Q: What does PBEsol give for rhombohedral ordered PbMgS1.5Se0.5 in #160?
A: The mass per unit volume is 5.969 g/cm³, the mean nearest-neighbour (NN) spacing is 2.734 Å, the a-axis lattice constant is 3.941 Å, the c-axis length is 39.59 Å and the mean bond length between the Mg site and its 6 nearest neighbours is 2.677 Å.

Task: estimate the PBEsol result for monoclinic Pb3Sn3Se2Te4 in #12.
Answer: ΔEf -0.37 eV per atom

Task: estimate the optB88-vdW result for rhombohedral InF3 in #167 (+0.75% (0001) biaxial strain).
Answer: average volume per atom 14.3 Å³ per atom
Experimentally, unstrained InF3 (R-3c) has a volume of 15.19 Å³/atom (diffraction).

Task: estimate the r2SCAN result for monoclinic ordered CdTe0.5S0.25Se0.25 in #8.
Answer: average volume per atom 31.1 Å³ per atom

Q: What does r2SCAN+rVV10 give for monoclinic ordered In4BiAs0.5P1.5 in #6?
A: The average volume per atom is 24.7 Å³ per atom.

Task: estimate the PBEsol result for monoclinic Cd2ZnWO6 in #14 (applied [001]–[010] shear of +1.5%).
Answer: calculated bandgap energy 2.33 eV

Q: What does SevenNet-0 (machine-learned potential) give for orthorhombic FeSn2 in #69?
A: The ΔEf is -0.04 eV per atom.

Q: What does MACE-MPA-0 (machine-learned potential) give for tetragonal MoNi9Bi2 in #123?
A: The elastic stiffness constant C44 is 51.58 GPa, the νH is 0.329, the longitudinal sound velocity vl (polycrystalline) is 4.536 km/s, the vt (polycrystal) is 2.290 km/s and the θD from the mean sound velocity is 323.0 K.

Task: estimate the LDA result for orthorhombic HfZr2N in #36 (-4.5% (010) biaxial strain).
Answer: density of states within about 0.2 eV of the Fermi energy 0.678 states/eV per atom

Q: What does vdW-DF2 give for rhombohedral SnHg2ZnTe4 in #160?
A: The average volume per atom is 41.1 Å³ per atom.

Task: estimate the r2SCAN+D3(BJ) result for rhombohedral ordered GaTe0.5S0.5 in #160 (under uniaxial strain of -3% in the [1-100] direction, other dimensions fixed).
Answer: E_strain 7.292 meV per atom and tension-positive uniaxial stress -2.964 GPa

Task: estimate the r2SCAN result for tetragonal FeCo3Zn4 in #123 (+1.5% (001) biaxial strain).
Answer: average volume per atom 12.4 Å³ per atom